Simulation summary

GGA-PBEsol run on ScAlSi2O7 (C2), on the lattice of LuAlSi2O7 (remark: without LO-TO splitting) finished: ω_max(Γ) = 1047 cm^-1
optB88-vdW run on IrPdCuGa (F-43m), under 5 GPa pressure (remark: without LO-TO splitting) finished: ω_max(Γ) = 219 cm^-1
GGA-PBEsol run on MgHgSe2 (I-42d) (remark: without LO-TO splitting) finished: ω_max(Γ) = 284 cm^-1
r²SCAN run on TaP (I41md), -2.4% [110] uniaxial strain (remark: without LO-TO splitting) finished: ω_max(Γ) = 415 cm^-1; vs measured: unstrained TaP (I41md): highest zone-centre phonon 411 cm⁻¹ (single crystal, Raman at room temperature)
rVV10 run on TaS2 (R-3m), strained +4.5% in shear between [11-20] and [1-100] (remark: without LO-TO splitting) finished: ω_max(Γ) = 360 cm^-1; vs measured: unstrained TaS2 (2H, P63/mmc): highest zone-centre phonon 400 cm⁻¹ (Raman spectroscopy)
r²SCAN+D3(BJ) run on ZrPt3S3Se5 (Pm) (remark: without LO-TO splitting) finished: ω_max(Γ) = 367 cm^-1
PET-OMat-S (machine-learned potential) run on Ni2SiO4 spinel (remark: without LO-TO splitting) finished: ω_max(Γ) = 806 cm^-1; vs measured: highest zone-centre phonon 849 cm⁻¹ (spinel, Raman)
r²SCAN run on In2Te3 (I41md) (remark: without LO-TO splitting) finished: ω_max(Γ) = 201 cm^-1